Computed values

Task: estimate the GGA-PBEsol result for La2Au2GeIn (P3m1) (+2% uniaxial strain along [1-100]).
Answer: volume 24 Å³/atom

Q: What does GGA-PBE give for FeGa2Te4 (P-42m, No. 111) (remark: doubtful)?
A: The density of states within about 0.4 eV of the Fermi level is 0.347 states/eV per atom.

Q: What does GLLB-SC give for Al8P7As (Cm, No. 8) (+2% biaxial strain in the (010) plane)?
A: The calculated band gap is 0.9 eV.

Task: estimate the GFN1-xTB (tight binding) result for InGa4AlN6 (Cm, No. 8) (+2% biaxial strain in the (010) plane).
Answer: volume 14 Å³/atom

Q: What does rigid-ion Morse (force field) give for Ca3ZrTi2O9 (P4/mmm, No. 123)?
A: The volume is 12 Å³/atom.

Task: estimate the MACE-MPA-0 (machine-learned potential) result for W3MoSi8 (C2/m, No. 12) (+1.5% biaxial strain in the (001) plane).
Answer: energy relative to the unstrained cell 11.06 meV/atom and mean in-plane stress, positive in tension 8.519 GPa

Q: What does r2SCAN+D3(BJ) give for WMoS2Se2 (Pm, No. 6) (+3% biaxial strain in the (001) plane)?
A: The longest distance from Mo to its first shell of neighbours is 2.557 Å and the strain normal to the (001) plane is -1.157 %.

Q: What does GGA-PBEsol give for AlB2 (P6/mmm) (-4.5% biaxial strain in the (0001) plane, other dimensions held) (remark: without LO-TO splitting)?
A: The highest zone-center phonon is 1174 cm-1.
In the lab, unstrained AlB2 (hexagonal AlB2-type, P6/mmm) shows a highest zone-centre phonon of 980 cm⁻¹ (Raman scattering).

Q: What does r2SCAN meta-GGA give for Ti2WMoC4 (C2/m, No. 12)?
A: The lattice constant a is 10.23 Å, the lattice constant b is 3.059 Å, the lattice constant c is 5.302 Å, the density is 8.602 g/cm³, the mean distance to the nearest neighbour is 2.164 Å and the β of the conventional cell is 99.93 °.

Q: What does GGA-PBE give for FeRh6B3 (Cm, No. 8)?
A: The volume is 12 Å³/atom.

Q: What does WC give for Cd3S2Te (I-4m2, No. 119)?
A: The calculated band gap is 0.6 eV.

Q: What does PBEsol+D3 give for CuPt-ordered Ga2AsSb (R3m, No. 160) (-1% uniaxial strain along [0001])?
A: The calculated band gap is 0.0 eV.
As measured, unstrained GaAs0.5Sb0.5 (alloy, F-43m) has a band gap of 0.81 eV.

Task: estimate the GGA-PBEsol result for triiron aluminide (P6_3/mmc, No. 194) (at 12 GPa) (remark: doubtful).
Answer: density 7.372 g/cm³
When Fe3Al (DO3, Fm-3m) at ambient pressure is measured, the density is 6720 kg/m³ (nominal Fe3Al, alloy listed with about 2.5 wt% Cr and 1 wt% Nb).

Q: What does DFT-LDA give for LaBi2FeO6 (R3) (at 20 GPa)?
A: The largest spin moment on one atom is 4.020 μB.

Q: What does r2SCAN meta-GGA give for thortveitite-type cadmium pyroarsenate?
A: The hole mass (harmonic mean over directions) is 1.586 m_e.

Task: estimate the DFT-LDA result for Mg4SSeTe2 (Cm, No. 8).
Answer: calculated band gap 1.4 eV